First-principles data

According to r²SCAN+rVV10, Li7ZnB3N6 in C2 has a calculated density of 2.30 g cm⁻³ and a cohesive energy of 4.44 eV per atom. At the r²SCAN+D4 level, AgScP2Se6 in P-31c shows a formation energy per atom of -0.64 eV per atom. At the HSE06 level, AgLuTe2 in P3m1 shows a total magnetic moment per atom of 0.00 μB per atom. At the r2SCAN level, La2AlSi2 in Immm shows a formation energy per atom of -0.68 eV per atom. According to PBE, TlSi2Te in P-3m1 has a calculated density of 5.61 g cm⁻³, a formation energy ΔE_cp relative to the most competing phases of 199 meV atom⁻¹, a cohesive energy of 3.35 eV per atom and a total DOS at the Fermi energy of 0.23 per eV per atom. At the r2SCAN level, YbYH3 in Fd-3m shows a formation energy per atom of -0.62 eV per atom. According to r²SCAN+rVV10, La2CdS2I4 in R-3m has a mean atomic volume of 36.0 A^3/atom. At the r²SCAN+rVV10 level, K5As2O4(N3)3 in P1 shows a formation energy per atom of -0.77 eV per atom. According to r²SCAN+rVV10, CoCl2 in P21/c has a formation energy per atom of -0.93 eV per atom. Measurements on CoCl2 (CdCl2 type, R-3m) find a formation enthalpy of -74.1 kcal/mol (298 K). According to r2SCAN, La2CoMnO6 in Pmma has a mean atomic volume of 11.7 A^3/atom. According to HSE06, SrCdHf2O6 in R3 has a theoretical minimum vertical gap between the valence and conduction bands of 4.48 eV. According to r2SCAN, LaI in P63/mmc has a mean atomic volume of 33.5 A^3/atom. When it is measured, the volume is 32.46 Å³/atom (diffraction). According to PBE, HfSnS3 in Pnma has a formation energy per atom of -1.14 eV per atom. According to r2SCAN, Ti2TcBe in Fm-3m has a calculated density of 5.99 g cm⁻³, a cohesive energy of 5.20 eV per atom and a total DOS at the Fermi energy of 0.60 per eV per atom. According to optB86b-vdW, Ho2O3 in R-3c has a calculated density of 8.80 g cm⁻³. Experiment gives Ho2O3 (Ia-3) a density of 8.41 g/cm³. At the r2SCAN level, CsBa2LuPa2O9 in P-3m1 shows a formation energy per atom of -3.52 eV per atom. According to r²SCAN+rVV10, Cs2CeI6 in Fm-3m has a total magnetic moment per atom of 0.00 μB per atom. According to PBE, Cs2Cr7As6 in C2/m has a mean atomic volume of 21.7 A^3/atom. According to r²SCAN+rVV10, UMnPO in P4/nmm has a mean atomic volume of 15.4 A^3/atom. At the PBE level, Mg4Mo3O13 in P-43m shows a formation energy per atom of -2.27 eV per atom. At the r2SCAN level, Fe2OsSi in F-43m shows a maximum local moment m_max of 2.88 μ_B, a magnetization of 1.26 T, a modulus of the electron spin polarization P(E_F) of 35 % and a lowest energy among non-FM spin configurations, referenced to FM of 70 meV per magnetic atom. At the r²SCAN+rVV10 level, RhSCl in P3m1 shows a calculated density of 4.93 g cm⁻³, a formation energy ΔE_cp relative to the most competing phases of -11 meV atom⁻¹ and a cohesive energy of 4.19 eV per atom. According to r2SCAN, CsH7 in P213 has a formation energy per atom of -0.04 eV per atom. According to r²SCAN+U, NiGe(BO3)2 in R-3 has a formation energy per atom of -2.17 eV per atom. At the r2SCAN level, tetragonal FeV2O4 shows an energy lowering from the most stable collinear to a non-collinear spin structure of 0.0 meV per magnetic atom, an energy lowering due to spin noncollinearity with the structure frozen of 0.0 meV per magnetic atom, an energy gain of noncoplanar order over the lowest coplanar or collinear state of 0.0 meV per magnetic atom, an energy gain of the lowest magnetic state found (collinear or noncollinear) over the trial's own order of 0.0 meV per magnetic atom, a net magnetisation per magnetic atom with non-collinear spins allowed of 0.00 μ_B and a net magnetization after relaxing the spin orientations of 0.00 T. At the r2SCAN level, Ba2SrV2O8 in C2/m shows a theoretical band gap of 4.01 eV. According to r2SCAN, Ho4OsCu3 in Cmmm has a mean atomic volume of 20.0 A^3/atom. At the r²SCAN+rVV10 level, CoRuP in P4/nmm shows a formation energy per atom of -0.47 eV per atom. According to PBE, Ba2EuMg3Ag3 in Amm2 has a formation energy per atom of -0.24 eV per atom. At the HSE06 level, NaAuH2 in R-3m shows a theoretical band gap of 2.62 eV. At the r2SCAN level, MnPdHg8 in Pm-3m shows a maximum local moment m_max of 3.92 μ_B, a magnetization of 0.00 T, a modulus of the electron spin polarization P(E_F) of 0.0 % and a lowest energy among non-FM spin configurations, referenced to FM of -74 meV per magnetic atom. According to r²SCAN+U, VWO4 in C2/m has a mean atomic volume of 10.7 A^3/atom.